{"formula": "ordered HgS₀.₅Se₀.₅", "sg": "P6₃mc", "case": "(101̄0) facet, 3.8 Å thin film", "xc": "LDA", "E_surf [J m⁻²]": 0.36}
{"formula": "AlGaInP₃", "sg": "P3m1", "case": "Si_P center (next to 1 Ga and 3 In), 1 of 12 replaced", "xc": "PBEsol", "remark": "doubtful: the moment doesn't fit the electron count, so bands are partly filled on this k-mesh", "total spin moment ms of the cell [Bohr magnetons]": 0.507, "max. atomic spin moment ms [Bohr magnetons]": 0.075}
{"formula": "ordered In₀.₈Ga₀.₂P", "sg": "Imm2", "case": "(100) facet, 4.1 Å thin film", "xc": "PBEsol", "mean nearest-neighbour distance [Å]": 2.411, "distance between the top and bottom atomic planes of the slab [Å]": 2.683, "minimum interatomic distance [Å]": 2.289}
{"formula": "WGeSi", "sg": "Cm", "case": "Ga_Si center (next to 5 Ge and 5 W), 1 of 12 replaced", "xc": "optB88-vdW", "remark": "doubtful: it includes the strain energy of another functional's geometry", "substitution energy [eV]": 0.09}
{"formula": "Zr3VO8", "sg": "Immm", "case": "(001) surface, 6.8 Å film", "xc": "PBE", "E_surf [J m⁻²]": 0.43}
{"formula": "gold", "sg": "Fm3̄m", "case": "(111) facet, 7.1 Å thin film", "xc": "PBEsol+D3(BJ)", "D(E) averaged from about 0.2 eV below to about 0.2 eV above EF [states/eV per atom]": 0.316}
{"formula": "ordered W₀.₅Mo₀.₅S₂", "sg": "P3̄m1", "case": "V_S[0] center (site 1 of 4), 48-atom supercell", "xc": "PBE+D3(BJ)", "mean outward displacement of first-shell atoms from the defect site [Å]": -0.046, "maximum host-atom displacement [Å]": 0.052}
{"formula": "ordered Ga₀.₅Al₀.₅P₀.₅Sb₀.₅", "sg": "Pmm2", "case": "V_Sb[0] center, 32-atom supercell, referenced to the pure elements", "xc": "PET-OMat-S (machine-learned potential)", "ΔEf [eV]": 1.89}
{"formula": "γ-gallium monoselenide", "case": "two-dimensional crystal, number of layers: 4", "observed": "GaSe (R3m): band gap 3.5 eV (film, doped, 1 layer, 77 K, Scanning tunnelling spectroscopy)", "xc": "HSE06@PBE", "calculated minimum direct band gap [eV]": 1.790}
{"formula": "ordered In₀.₅Ga₀.₅Sb", "sg": "P3m1", "case": "Se_Sb center (site 5 of 6), 1 of 18 replaced", "xc": "r2SCAN", "calculated electronic gap between occupied and empty levels [eV]": 0.000}
{"formula": "TaSi₄C₅", "sg": "P3m1", "case": "P_Si center (site 1 of 4), 1 of 16 replaced", "xc": "PBEsol", "remark": "doubtful: the average over energy may be far from the value at the Fermi level itself, and can even change the other way", "D(E) averaged from about 0.4 eV below to about 0.4 eV above EF [states/eV per atom]": 0.211}
{"formula": "ordered Cs₂.₅Rb₀.₅OBr", "sg": "I4/mmm", "xc": "MACE-MPA-0 (machine-learned potential)", "ΘD (elastic) [K]": 155.6}